Calculated properties

- Hf$_{2}$ZrTiO$_{8}$ (hafnium zirconium titanium oxide) (C222, No. 21), +4.5% (001) biaxial strain, out-of-plane dimension fixed: PET-OMat-S+D3(BJ) (machine-learned potential) strain energy 59.91 meV per atom, ⟨σ$_{∥}$⟩ (tension positive) 14.59 GPa
- ScPS4 (I-4): DFT-r2SCAN ρ 2.330 g/cm^3, average nearest-neighbor distance 2.121 angstrom, a 6.039 angstrom, lattice parameter c 7.978 angstrom, average Sc-site bond length (4 nearest neighbors) 2.508 angstrom
- orthorhombic ZnSiN$_{2}$ (Pna2$_{1}$, No. 33): DFT-PBEsol a 5.240 angstrom, b 6.241 angstrom, lattice parameter c 5.029 angstrom, ρ 4.906 g/cm^3, average nearest-neighbor distance 1.815 angstrom; vs observed: a = 5.246, b = 6.28, c = 5.022 Å (powder XRD, on the paper's own axes)
- Zn$_{4}$SSe$_{2}$Te (P3m1, No. 156), under biaxial strain of +0.8% in the (0001) plane: DFT-r2SCAN atomic volume 24 Å^3/atom
- TiCo$_{6}$Ge$_{3}$Si$_{3}$ (P3m1, No. 156): PET-OMat-S (machine-learned potential) formation energy per atom -0.4 eV atom⁻¹
- Ti3Ta2Nb3C4 (P3m1), +1.2% biaxial strain in the (0001) plane: DFT-r2SCAN atomic volume 14 Å^3/atom
- YGa$_{2}$BN$_{4}$ (P3m1, No. 156): DFT-r2SCAN (remark: without LO-TO splitting) maximum zone-center phonon frequency (no LO-TO splitting) 1184 cm⁻¹
- MnP-type NiSi (Pnma, No. 62): DFT-PBE a 5.143 angstrom, b 3.391 angstrom, lattice parameter c 5.602 angstrom, ρ 5.899 g/cm^3, average nearest-neighbor distance 2.287 angstrom, distance from nickel to the closest atom in its first coordination shell 2.287 angstrom; vs observed: a = 5.175, b = 3.332, c = 5.609 Å (diffraction, on the paper's own axes), density = 5.92 g/cm³ (orthorhombic, theoretical density)